First-principles data

Compound, Symmetry, Case, Functional, Remark, Calculated band gap [eV], experiment
Ge3Si, P3m1, -, HSEsol, -, 0.60, -
In3Al5Sb8, Cm, "+3% biaxial strain in the (010) plane, other dimensions held", r2SCAN, -, 0.69, -
ordered CdSe0.25S0.75, P-43m, -, HSEsol, -, 1.84, -
Ti2SeS, Pmm2, +3.6% biaxial strain in the (010) plane, r2SCAN, -, 0.00, -
ordered AgCl0.6I0.4, Immm, "+3% (001) biaxial strain, out-of-plane dimension fixed", HSE06@PBE, -, 1.85, -
HfSn2S5Se, -, "sheet, +0.75% biaxial strain in its plane", PBEsol, -, 0.70, -
ordered PbS0.5Se0.5, P-4m2, -, LDA, -, 0.21, "PbS0.5Se0.5 (alloy, Fm-3m): band gap = 0.33 eV (300 K)"
HfZr2TiSe8, P2/m, +0.5% biaxial strain in the (100) plane, rev-vdW-DF2, -, 0.00, -
GeCSi2O8, C2, -, HSE06@PBE, -, 6.48, -
spinel Sn3N4, -, -, PBEsol, -, 0.47, "band gap = 1.6 eV (powder, soft X-ray absorption and emission spectroscopy)"
CuInGeSe4, I-4, "biaxial ε∥ = +1%, (001) plane", PBE+D3(BJ), -, 0.55, unstrained CuInGeSe4 (tetragonal): band gap = 1.26 eV
Nb2MoSi6, C222, "biaxial ε∥ = -0.75%, (001) plane", PBEsol, -, 0.00, -
LuAuSn, F-43m, "+1.6% uniaxial strain along [001], other dimensions held", PW91, -, 0.00, -
Ti2MnOs, Fm-3m, at 1.5 GPa, PBEsol, -, 0.00, -
B4 MgSe, -, "biaxial ε∥ = +1.5%, (11-20) plane", HSE03, -, 3.37, "unstrained MgSe (zinc blende, F-43m): band gap = 4.05 eV (300 K)"
ordered Hf0.5Ti0.5O2, Pmn21, at 10 GPa, r2SCAN, -, 2.62, "Hf0.5Ti0.5O2 (orthorhombic, Pbcn): optical gap = 3.42 eV (nanostructure, nanocrystalline sputtered film, allowed indirect transition, optical transmission)"
ordered CdSe0.5Te0.5, P-4m2, -, PBE, -, 0.52, -
A15 Nb3Sn, Pm-3n, -, LAK, -, 0.00, "band gap = 0 eV (A15, a metal, no gap)"
Sn3SiO8, Cmmm, -, r2SCAN, -, 2.07, -
Ba2ZrSnO6, P4/mmm, in the Pb2ZrSnO6 lattice, HSE06@PBE, -, 4.49, "unstrained BaZr0.5Sn0.5O3 (alloy, Pm-3m): band gap = 4.2 eV (UV-vis diffuse reflectance at room temperature)"
Ba2Zn3As2O2, I4/mmm, "biaxial ε∥ = -1.5%, (100) plane", PBEsol, doubtful: the gap is so narrow that the bands may be crossed or inverted, 0.04, -
Pd3Cu3Sn2, R-3m, at 4 GPa, r2SCAN, -, 0.00, -
Ga2Al3BN6, P3m1, -, r2SCAN, -, 3.25, -
ScNbO4, P21/c, -, PBEsol, -, 2.23, "ScNbO4 (monoclinic wolframite-type, P2/c): band gap = 4.8 eV (powder, UV-vis diffuse reflectance)"
InLiO, P4/mmm, "biaxial ε∥ = +4.5%, (110) plane", LDA, -, 0.00, -
AgO2, Fd-3m, -, PBEsol, -, 0.00, -
SrPbZr2O6, Pmm2, "biaxial ε∥ = -1.6%, (010) plane", HSE06, -, 4.71, -
BaLiAgGeSe4, I-4, uniaxially strained by +3% along [001], PBEsol, -, 0.69, -
Ga2AlSbAs2, Cm, "biaxial ε∥ = -2%, (001) plane", r2SCAN, -, 1.07, -
SrTiO3, Amm2, -1% biaxial strain in the (010) plane, r2SCAN, -, 2.23, "unstrained SrTiO3 (perovskite): band gap = 3.2 eV (indirect, approximate)"
VO2, P42/mnm, on the lattice of NbO2, AM05, -, 0.00, "unstrained VO2 (phase not stated): band gap = 0.67 eV (semiconducting state, below transition)"
ordered Hf0.25Zr0.75O2, P-4m2, strained +1.8% in shear between [110] and [001], PBE, -, 4.17, -